NaMg5 (P6/mmm)
functional: hybrid DFT (HSE06)
C$_{33}$: 69.60 GPa
C$_{44}$: 17.54 GPa
ν$_{VRH}$: 0.201
v$_{L}$ (polycrystal): 5.947 km s⁻¹
aggregate shear-wave velocity V$_{S}$: 3.639 km s⁻¹
Debye temperature Θ$_{D}$ from the average sound velocity: 398.3 K

YLuMg$_{2}$P$_{2}$O$_{2}$ (P2/m, No. 10)
functional: hybrid DFT (HSE06)
computed smallest valence-to-conduction band gap at the same k-point: 2.793 eV
optical transition energy (median): 6.072 eV

Hf$_{2}$VNi$_{3}$ (R-3m, No. 166)
functional: DFT (r2SCAN)
DOS near E$_{F}$ (about ±0.2 eV): 1.060 states/eV per atom

TlNbOBr$_{4}$ (C2, No. 5), +0.8% biaxial strain in the (010) plane
functional: DFT (LDA)
computed smallest valence-to-conduction band gap at the same k-point: 1.322 eV

Mg$_{2}$SnSiN$_{4}$ (I-4, No. 82)
functional: GW (G0W0 from r2SCAN)
computed bandgap energy: 3.7 eV

Ca3WO6 (P21/c), at 3 GPa
functional: hybrid DFT (HSE06)
computed bandgap energy: 4.8 eV
expt.: Ca3WO6 (P21/c) at ambient pressure: band gap = 3.6 eV (powder, diffuse reflectance)

Zr$_{4}$Ti$_{3}$Al$_{5}$V$_{4}$ (I4mm, No. 107)
functional: DFT-PBEsol
computed bandgap energy: 0.0 eV

Rb$_{2}$KCu$_{3}$P$_{2}$ (R-3m, No. 166)
functional: DFT (r2SCAN)
optical transition energy (median): 3.934 eV

Hf$_{4}$PdPtNi$_{2}$Si$_{4}$ (Pm, No. 6)
functional: hybrid DFT (HSE06)
formation enthalpy: -0.9 eV per atom

NbCr$_{3}$C$_{4}$ (Pm-3m, No. 221)
functional: DFT (LDA)
computed bandgap energy: 0.0 eV

Hg$_{2}$Zn$_{5}$S$_{7}$ (I-4m2, No. 119), -3% biaxial strain in the (001) plane, other dimensions held
functional: hybrid DFT (HSE06)
mean nearest-neighbour (NN) spacing: 2.350 Å
minimum first-shell coordination distance d$_{min}$ of S: 2.306 Å
first-shell S bond distance (max.): 2.498 Å

Fe$_{2}$Ru$_{9}$Cu (P4/mmm, No. 123), +0.75% biaxial strain in the (001) plane
functional: PBEsol+DMFT
computed bandgap energy: 0.0 eV

PbNiC$_{2}$O$_{6}$ (R-3m, No. 166), at 7.5 GPa
functional: DFT (r2SCAN)
remark: doubtful: two programs disagree under PBEsol
computed bandgap energy: 2.3 eV

Ba$_{2}$WInO$_{6}$ (Fm-3m, No. 225), on the lattice of Ba2WAlO6
functional: DFT-PBEsol
ν$_{VRH}$: 0.330
v$_{L}$ (polycrystal): 6.873 km s⁻¹
aggregate shear-wave velocity V$_{S}$: 3.462 km s⁻¹
Debye temperature Θ$_{D}$ from the average sound velocity: 500.8 K

Sb$_{7}$O$_{5}$F$_{11}$ (C2, No. 5), at 5 GPa
functional: hybrid DFT (HSE06)
computed smallest valence-to-conduction band gap at the same k-point: 4.919 eV

Ti$_{3}$SbO$_{2}$ (P-3m1, No. 164), at 6 GPa
functional: DFT-PBEsol
computed bandgap energy: 0.0 eV

TaTi$_{2}$S$_{4}$Se$_{2}$ (P3m1, No. 156), on the lattice of TaHf2S4Se2
functional: r2SCAN+D3(BJ)
computed bandgap energy: 0.0 eV

W (wolfram) (Cccm, No. 66)
functional: DFT (LDA)
computed bandgap energy: 0.0 eV
expt.: W (phase not stated): band gap = 0 eV (a metal, no gap)

dhcp aluminium, +2.25% biaxial strain in the (0001) plane
functional: DFT (r2SCAN)
atomic volume: 16 Å3/atom
expt.: unstrained Al (Fm-3m): volume = 16.60 Å³/atom (diffraction)

Ga3Al4P6Sb (R3m)
functional: DFT-PBEsol
formation enthalpy: -0.4 eV per atom

Bi$_{2}$CF$_{2}$ (P-3m1, No. 164), on the lattice of Y2CF2
functional: DFT (r2SCAN)
G$_{VRH}$: 45.44 GPa
Hill Young's modulus E$_{H}$: 125.9 GPa
C$_{11}$: 220.7 GPa
C$_{12}$: 164.2 GPa
C$_{13}$: 153.4 GPa
C$_{33}$: 269.2 GPa

V$_{5}$Se$_{2}$ (I4/mmm, No. 139), +4.5% shear strain between [100] and [001]
functional: r2SCAN+D3(BJ)
DOS near E$_{F}$ (about ±0.2 eV): 0.803 states/eV per atom
strain energy: 0.307 meV/atom
σ$_{shear}$: 0.492 GPa

LaNiAl (P-62m, No. 189), +2.4% biaxial strain in the (0001) plane, other dimensions held
functional: DFT-PBEsol
DOS near E$_{F}$ (about ±0.2 eV): 0.760 states/eV per atom
strain energy: 10.53 meV/atom
average in-plane normal stress (+ tensile, − compressive): 3.451 GPa

VIrCoNi (Pmmm, No. 47)
functional: DFT (LDA)
compression modulus: 304 GPa